Task: estimate the DFT (PBE) result for Mg$_{2}$Cu$_{3}$Zn intermetallic (space group R-3m).
Answer: volume per atom 15.0 A^3/atom

Task: estimate the HSE06 hybrid DFT result for CsSn$_{2}$O$_{3}$F$_{3}$ (space group F-43m).
Answer: volume per atom 16.9 A^3/atom

Task: estimate the r²SCAN+rVV10 result for Hf$_{2}$NCl$_{2}$ (space group P-3m1).
Answer: volume per atom 17.3 A^3/atom

Q: What does r2SCAN meta-GGA give for the vanadium tungsten boride VW$_{2}$B$_{4}$ (space group Immm)?
A: The volume per atom is 9.3 A^3/atom.

Q: What does r2SCAN meta-GGA give for cadmium orthosilicate (space group I-42m)?
A: The volume per atom is 15.3 A^3/atom.

As measured, (ClO2)SbF6 (P2/c) has a volume of 14.86 Å³/atom (100 K, diffraction).
Q: What does r²SCAN+rVV10 give for (ClO$_{2}$)SbF$_{6}$ (space group Cmm2)?
A: The volume per atom is 14.2 A^3/atom.

Q: What does r2SCAN meta-GGA give for Mn$_{2}$AuZn intermetallic (space group Fm-3m)?
A: The volume per atom is 15.5 A^3/atom.

Q: What does DFT (PBEsol) give for the tantalum vanadium nitride TaVN$_{2}$ (space group P-6)?
A: The volume per atom is 10.3 A^3/atom.

When SnS (Pnma) is measured, the volume is 24.54 Å³/atom (diffraction).
Q: What does r²SCAN+rVV10 give for beta-tin monosulfide?
A: The volume per atom is 23.9 A^3/atom.

Q: What does r²SCAN+rVV10 give for Li2HgSnSe4 (space group I-42m)?
A: The volume per atom is 25.7 A^3/atom.

Task: estimate the r2SCAN meta-GGA result for Mg3Pd4Pb (space group Im-3m).
Answer: volume per atom 16.8 A^3/atom

Task: estimate the r2SCAN meta-GGA result for Bi(CO3)(OH) (space group Pna21).
Answer: volume per atom 13.7 A^3/atom

Q: What does r²SCAN+rVV10 give for Tl$_{4}$(I$_{2}$)(IO$_{3}$)$_{2}$I$_{2}$ (space group C2/m)?
A: The volume per atom is 26.9 A^3/atom.

Task: estimate the r2SCAN meta-GGA result for CuAl$_{8}$ intermetallic (space group I4/mmm).
Answer: volume per atom 15.3 A^3/atom

Q: What does r²SCAN+rVV10 give for the sodium lithium zinc phosphide NaLiZn$_{2}$P$_{2}$ (space group P-3m1)?
A: The volume per atom is 17.6 A^3/atom.

In the lab, BaBr2 (Pnma) shows a volume of 33.90 Å³/atom (diffraction).
Task: estimate the r2SCAN meta-GGA result for barium bromide (space group Pca2$_{1}$).
Answer: volume per atom 39.5 A^3/atom